{"compound": "ThCr2Si2-type LaPd₂As₂", "method": "B3LYP", "E_form [eV atom⁻¹]": -0.96}
{"compound": "Zr2Co", "space_group": "I4/mcm", "measured": "formation enthalpy = -79.3 kJ/mol (by direct synthesis calorimetry)", "method": "PBE0", "E_form [eV atom⁻¹]": -0.14}
{"compound": "Cd1 Cs1 Se3 Sm1", "space_group": "Cmcm, #63", "method": "AM05", "E_form [eV atom⁻¹]": -1.35}
{"compound": "A15 V₃Ir", "method": "revPBE+D3", "E_form [eV atom⁻¹]": -0.49}
{"compound": "NaCl-type UN", "measured": "formation enthalpy = -68.5 kcal/mol (rock-salt (B1), 298 K)", "method": "r²SCAN+rVV10, corrected for spin-orbit coupling", "E_form [eV atom⁻¹]": -1.60}
{"compound": "galenobismutite (PbBi₂S₄)", "method": "r²SCAN+rVV10, corrected for spin-orbit coupling", "E_form [eV atom⁻¹]": -0.39}
{"compound": "Tl2TeBr6", "space_group": "P4/mnc", "method": "B3LYP", "E_form [eV atom⁻¹]": -0.68}
{"compound": "AsSeI", "space_group": "P21/c", "method": "optB88-vdW", "E_form [eV atom⁻¹]": -0.17}
{"compound": "thenardite-type Cd₂SiO₄", "method": "rVV10", "E_form [eV atom⁻¹]": -1.97}
{"compound": "Cs2 F6 Hf1", "space_group": "P3̄m1, #164", "method": "HSE06, corrected for spin-orbit coupling", "E_form [eV atom⁻¹]": -3.58}
{"compound": "inverse spinel MgIn₂S₄", "space_group": "Imma, #74", "method": "revTPSS", "E_form [eV atom⁻¹]": -0.88}
{"compound": "CaBi2", "space_group": "Cmcm", "method": "r²SCAN+D3", "E_form [eV atom⁻¹]": -0.65}
{"compound": "ottemannite Sn₂S₃", "measured": "formation enthalpy = -254 kJ/mol, or -0.527 eV per atom (at 298 K, by Knudsen effusion)", "method": "PBEsol", "E_form [eV atom⁻¹]": -0.44}
{"compound": "CsCl-type RhAl", "measured": "formation enthalpy = -212.7 kJ/mol, or -1.102 eV/atom (powder, direct synthesis calorimetry)", "method": "vdW-DF-cx", "E_form [eV atom⁻¹]": -1.07}
{"compound": "rock salt MgS", "space_group": "Fm3̄m, #225", "measured": "formation enthalpy = -351 kJ/mol, or -1.82 eV/atom (rock-salt, 298 K)", "method": "BEEF-vdW", "E_form [eV atom⁻¹]": -1.48}
{"compound": "BaMn2As2", "space_group": "I4/mmm", "method": "optB86b-vdW", "E_form [eV atom⁻¹]": -0.70}